A (100)-oriented surface of ZrIrCu (No. 63) (thickness t = 8.4 Å) was studied in HSE03, where its work function Φ equals 4.29 eV.
Ga substituting for Co in Ca2CoC2N2 (Ibam) (1 in 4) was studied in optB86b-vdW, where its DOS within ~0.4 eV of E<sub>F</sub> equals 0.237 states/eV per atom.
A (001)-oriented surface of Ru<sub>2</sub>O<sub>5</sub> (No. 12) (thickness t = 9.7 Å) was studied in WC, where its computed band-gap energy equals 0.00 eV.
Within DD-r²SCANH, Ni substituting for Zn (site 2 of 2) in MgZn3O4 (C2/m) (16.7% Ni) is found to have a computed largest spacing between adjacent energy levels near the Fermi level of 3.481 eV, a computed energy gap between occupied and unoccupied states of 3.481 eV, a net spin magnetic moment per cell of 2 μB and a maximum spin magnetic moment on a single atom of 1.785 μB. As measured, Mg0.25Zn0.75O (alloy, wurtzite, P63mc) has a band gap of 3.8 eV (film, 300 K, optical absorption).
Within DFT-HSE06, a neutral H interstitial in Ba3Hf2MnO9 (P-3m1) (30-atom cell) is found to have a computed largest spacing between adjacent energy levels near the Fermi level of 2.709 eV, a computed energy gap between occupied and unoccupied states of 2.709 eV, a net spin magnetic moment per cell of 7 μB and a maximum spin magnetic moment on a single atom of 3.445 μB.
Within DFT-PBEsol, La<sub>3</sub>CoBi (No. 166) is found to have a DOS within ~0.4 eV of E<sub>F</sub> of 0.896 states/eV per atom.
A (0001)-oriented surface of CdO (No. 194) (thickness t = 4.7 Å) was studied in DFT-r2SCAN, where its EA equals 4.53 eV.
Pt2AuGa2 (P4/mbm) was studied in MS-B86bl, where its DOS within ~0.2 eV of E<sub>F</sub> equals 0.236 states/eV per atom.
Be<sub>8</sub>S<sub>7</sub>O (No. 44) was studied in DFT-PBEsol, where its strong optical absorption onset E<sub>onset</sub> at 10 μm⁻¹ equals 4.895 eV, its R(589 nm) equals 17.96 %, its n(589 nm) equals 2.471, its extinction coefficient k at 589 nm equals 0.000, its n(193 nm) equals 3.717 and its extinction coefficient k at 193 nm equals 1.700.
Sn<sub>In</sub> (next to 4 P) in In<sub>2</sub>Al<sub>5</sub>P<sub>4</sub>Sb<sub>3</sub> (No. 8) (10% Sn doping) was studied in DSH, where its computed largest spacing between adjacent energy levels near the Fermi level equals 0.642 eV, its computed energy gap between occupied and unoccupied states equals 0.642 eV, its net spin magnetic moment per cell equals 1 μB and its maximum spin magnetic moment on a single atom equals 0.163 μB.
Within DFT-HSE06, Mn<sub>Ru</sub> in Ta<sub>3</sub>Ru (No. 223) (sublattice concentration 1/8) is found to have a DOS within ~0.4 eV of E<sub>F</sub> of 0.495 states/eV per atom.
A (110)-oriented surface of MgY<sub>2</sub>Au (No. 123) (thickness t = 10.4 Å) was studied in MACE-MPA-0 (machine-learned potential), where its E<sub>surf</sub> equals 0.84 J m⁻².
Within DFT-HSE06, a (110)-oriented surface of Au<sub>4</sub>Ag (No. 12) (thickness t = 3.4 Å) is found to have a computed band-gap energy of 0.00 eV.
Within PET-MAD-S 1.6 (machine-learned potential), Hg<sub>5</sub>S<sub>2</sub>Se<sub>2</sub>Te (No. 119) is found to have a modulus of rigidity (Hill average) of 13.25 GPa, an E<sub>Hill</sub> of 36.34 GPa, an elastic modulus C<sub>11</sub> of 71.89 GPa, an elastic modulus C<sub>12</sub> of 27.81 GPa, an elastic modulus C<sub>13</sub> of 42.04 GPa and an elastic modulus C<sub>33</sub> of 54.82 GPa.
Li<sub>6</sub>Nb<sub>2</sub>O<sub>7</sub> (No. 2) was studied in PBEsol+DMFT, where its maximum long-time d-shell magnetic moment in the paramagnetic phase equals 0.000 μB and its highest instantaneous on-site magnetic moment of the d electrons equals 1.389 μB.
A (100)-oriented surface of YSc<sub>2</sub>N<sub>3</sub> (No. 59) (thickness t = 4.9 Å) was studied in DFT-r2SCAN, where its E<sub>surf</sub> equals 3.06 J m⁻².
Within rigid-ion Morse (force field), a (100)-oriented surface of ZrSnO<sub>4</sub> (No. 119) (thickness t = 7.9 Å) is found to have an E<sub>surf</sub> of 1.91 J m⁻².
The (010) surface of In3Ga2As3Sb2 (Imm2) (4.3 Å film) was studied in DFT-HSE06, where its E<sub>vac</sub> − E<sub>VBM</sub> equals 4.89 eV.
Y<sub>6</sub>SiSe<sub>3</sub>S<sub>2</sub> (No. 12) was studied in DFT-r2SCAN, where its formation energy per atom equals -2.00 eV/atom.
A (001)-oriented surface of alpha-Sr<sub>2</sub>VO<sub>4</sub> (thickness t = 6.3 Å) was studied in rev-vdW-DF2 (remark: doubtful: differences from other cells or methods may come from unequal k-meshes, smearings or other settings), where its maximum spin magnetic moment on a single atom equals 0.641 μB.
Ge<sub>Ga</sub> (site 5 of 5) in Ga<sub>5</sub>AlAsSb<sub>5</sub> (No. 6) (sublattice concentration 1/20) was studied in DFT-HSE06 (remark: doubtful), where its substitution energy equals 1.26 eV.
The (001) surface of V2Pt (Fmmm) (11.7 Å film) was studied in DFT-r2SCAN, where its work function Φ equals 4.85 eV.
Within DFT-PBEsol, Sc<sub>Zr</sub> (site 1 of 2) in Zr<sub>4</sub>C<sub>2</sub>SbS (No. 187) (sublattice concentration 1/16) is found to have a DOS within ~0.4 eV of E<sub>F</sub> of 0.379 states/eV per atom.
Within DFT-PBEsol, a (110)-oriented surface of HfTiSe<sub>4</sub> (No. 74) (thickness t = 10.3 Å) is found to have an E<sub>vac</sub> − E<sub>VBM</sub> of 5.46 eV.